DFT results

Neutral antisite scandium on the yttrium sublattice (site 1 of 2) in Y2ScAlN4 (I-4, #82) (40-site supercell) was studied in DD-r2SCANH, where its theoretical largest energy gap near the Fermi level equals 3.738 eV and its theoretical energy separation between the highest filled and lowest empty states equals 3.738 eV.
Within GGA-PBEsol, MgY6Ru5 (Immm, #71) is found to have a mean atomic volume of 20 Å3/atom.
Within r²SCAN, K2LiAg3V2O8 (P-4, #81) (remark: doubtful: it relaxed to a cell whose proportions differ from the given one's by over 8%) is found to have a mean atomic volume of 15 Å3/atom.
Within LDA, the (11-20) surface of RbNaTlBi (R3m, #160) (thickness t = 10.6 Å) is found to have an E_vac − E_VBM of 2.8 eV.
The (100) surface of PtZn3 (I4/mmm, #139) (thickness t = 5.7 Å) was studied in r²SCAN, where its mean NN distance equals 2.620 Å, its z_max − z_min of the slab's atomic positions equals 4.316 Å and its shortest nearest-neighbor distance equals 2.546 Å.
The (110) surface of TaNbW2 (P4/mmm, #123) (thickness t = 6.8 Å) was studied in vdW-DF3-opt1, where its theoretical electronic band gap equals 0.0 eV.
Cs2SnCl6 (P-3m1, #164) was studied in GGA-PBEsol, where its average electron effective mass equals 0.68 m₀.
CeY2Cd9 (Immm, #71) was studied in GGA-PBEsol, where its average distance between Y and its 8 nearest neighbours equals 3.046 Å.
Within r²SCAN, the (11-20) surface of CdHg3S2Te2 (R3m, #160) (thickness t = 6.6 Å) is found to have a theoretical smallest direct gap of 1.189 eV.
Within HSE, YO2 (C2/m, #12) is found to have a mean atomic volume of 13 Å3/atom. When YO2 (P21/c) is measured, the volume is 17.16 Å³/atom (diffraction).
Within HSE, Au3In3S3TeSe2 (Cm) (remark: doubtful: this method may have relaxed the cell to another structure than the given one) is found to have a mean atomic volume of 29 Å3/atom.
Cu2SiO3 (Cmc21, #36) was studied in SevenNet-0 (machine-learned potential), where its lowest q = 0 optical phonon frequency ν_opt (minus sign if imaginary) equals 55.15 cm-1.
Within r2SCAN+rVV10, Si (P43212) is found to have an optical transition energy (median) of 3.269 eV.
The (010) surface of Mg4La2IrRh (Amm2, #38) (thickness t = 8.3 Å) was studied in r²SCAN, where its surface energy equals 1.0 J/m^2.
A (100) film of YZrGe (about 8 Å thick (on the ordered crystal's own axes)) was studied in HISS, where its E_vac − EF equals 3.5 eV.
Within r2SCANh, vanadium incorporated on the iron sublattice (site 2 of 2) in orthorhombic FeSi2 (site fraction 1/16) is found to have a theoretical largest energy gap near the Fermi level of 0.607 eV, a theoretical energy separation between the highest filled and lowest empty states of 0.515 eV, a total magnetic moment per cell of 1 μB and a maximum site-projected spin moment of 0.474 μB. In the lab, undoped FeSi2 (β, Cmce) shows a band gap of 0.85 eV (direct, approximate).